Simulation summary

With r²SCAN, we obtain for TaO2Br (P4/mmm) a calculated lowest direct band-gap energy E_dir of 2.111 eV.
With r²SCAN, we obtain for SrTiO2Se (Pmm2) a calculated lowest direct band-gap energy E_dir of 1.594 eV.
Calculations on a nanosheet of In6Se5S (both in-plane lattice constants changed by -2.4%) with HSE06@PBE yield a calculated lowest direct band-gap energy E_dir of 2.895 eV.
With SCAN, we obtain for ordered Si0.5Ge0.5O2 (Cmmm) a calculated lowest direct band-gap energy E_dir of 3.884 eV.
Calculations on HgS (P3221) with GGA-PBEsol yield a calculated lowest direct band-gap energy E_dir of 1.794 eV. In the lab, it shows a band gap of 2.1 eV (red form).
With HSE06@PBE, we obtain for Rb4ZrSe4 (P-43m) (-2% biaxial strain parallel to (110)) a calculated lowest direct band-gap energy E_dir of 3.713 eV.
With HSE06@PBE, we obtain for antiperovskite Li3OF (Pm-3m) a calculated lowest direct band-gap energy E_dir of 7.338 eV.
With GW (G0W0@PBE), we obtain for MgCdZnTe3 (P3m1) a calculated lowest direct band-gap energy E_dir of 1.908 eV.
With GFN1-xTB (tight binding), we obtain for a nanosheet of W3S4Se2 (both in-plane lattice constants changed by +3%) a calculated lowest direct band-gap energy E_dir of 1.677 eV.
With HSEsol, we obtain for ordered CuIn0.5Ga0.5O2 (C2/m) a calculated lowest direct band-gap energy E_dir of 2.130 eV.
With DFT-LDA, we obtain for YGe2TaO6 (Fm-3m) (lattice parameters set to ScGe2TaO6 values) a calculated lowest direct band-gap energy E_dir of 1.514 eV.
Calculations on wurtzite AlN (P6_3mc) (under an applied pressure of 6 GPa) with GW (G0W0@PBEsol) yield a calculated lowest direct band-gap energy E_dir of 5.880 eV. In the lab, AlN (P63mc) at ambient pressure shows a band gap of 6.1 eV.
With PBE+D3(BJ), we obtain for LiSbSe2 (Cm) (remark: doubtful: the gap is so narrow that the bands may be crossed or inverted) a calculated lowest direct band-gap energy E_dir of 0.072 eV.
Calculations on YInB2N4 (Cm) with HSE06@PBE yield a calculated lowest direct band-gap energy E_dir of 1.876 eV.
With GLLB-SC, we obtain for Cs2Tl2I3Cl3 (R3m) (-0.5% biaxial strain in the (0001) plane) a calculated lowest direct band-gap energy E_dir of 1.433 eV.
Calculations on ordered Mg0.5Zn0.5SnO2 (P4/nmm) (under an applied pressure of 3 GPa) with HSEsol yield a calculated lowest direct band-gap energy E_dir of 2.023 eV.
Calculations on Ge2STe (Cm) (+1% biaxial strain in the (001) plane) with PBE0 yield a calculated lowest direct band-gap energy E_dir of 1.664 eV.
Calculations on alpha-LiGaO2 with PBE0@PBE yield a calculated lowest direct band-gap energy E_dir of 6.647 eV. When LiGaO2 (Pna21) is measured, the band gap is 5.6 eV (powder, optical band gap).
Calculations on ordered AlP0.5Sb0.5 (R3m) (+1% biaxial strain parallel to (0001)) with HSE06@PBE yield a calculated lowest direct band-gap energy E_dir of 0.990 eV.
Calculations on TiO2 (P4_2/mnm) (lattice parameters set to GeO2 values) with GGA-PBEsol yield a calculated lowest direct band-gap energy E_dir of 1.939 eV. In experiments on unstrained TiO2 (rutile, P42/mnm), the smallest direct gap is 3.2 eV.
With GGA-PBE, we obtain for a nanosheet of SnO2 (uniaxially strained in-plane by +1%, normal to a shortest lattice vector) a calculated lowest direct band-gap energy E_dir of 3.081 eV.
With HSE, we obtain for CaH12O6Br2 (P321) a calculated lowest direct band-gap energy E_dir of 5.579 eV.
With HSEsol, we obtain for Ca3Zn6As3BiP2 (P31m) (under uniaxial strain of -1.6% in the [11-20] direction) a calculated lowest direct band-gap energy E_dir of 1.084 eV.
Calculations on CuPt-ordered Ga0.5Al0.5As with r²SCAN+D4 yield a calculated lowest direct band-gap energy E_dir of 1.406 eV.
With HSE06@PBE, we obtain for ordered Hf0.5Zr0.5GeO4 (I-4) (+1% strain along the [110] axis, no transverse cell relaxation) a calculated lowest direct band-gap energy E_dir of 5.918 eV.
Calculations on LiBr (P63/mmc) with GW (G0W0@PBE) yield a calculated lowest direct band-gap energy E_dir of 7.025 eV. In the lab, LiBr (rock salt, Fm-3m) shows a band gap of 7.6 eV (mostly low-temperature values).
With GGA-PBE, we obtain for ordered Ba0.5Sr0.5O (P4/mmm) a calculated lowest direct band-gap energy E_dir of 2.230 eV.
With r²SCAN, we obtain for GeSe2 (P6_222) a calculated lowest direct band-gap energy E_dir of 0.438 eV. Measurements on GeSe2 (P21/c) find a band gap of 2.5 eV (crystalline).
Calculations on Mg4Zn3O7 (Imm2) (+3% biaxial strain in the (010) plane) with GGA-PBE yield a calculated lowest direct band-gap energy E_dir of 2.110 eV.
Calculations on wurtzite CdTe (P63mc) (+2% biaxial strain in the (11-20) plane) with PBE0 yield a calculated lowest direct band-gap energy E_dir of 1.922 eV. When CdTe (P63mc) is measured, the band gap is 1.47 eV (film, UV-Vis absorption).
Calculations on ordered Ba0.5Sr0.5ZrO3 (Pmm2) (under uniaxial strain of +1.2% in the [001] direction) with DFT-LDA yield a calculated lowest direct band-gap energy E_dir of 3.524 eV.
Calculations on Na2LiSc3S6 (P2/m) (under an applied pressure of 20 GPa) with HSE yield a calculated lowest direct band-gap energy E_dir of 0.303 eV.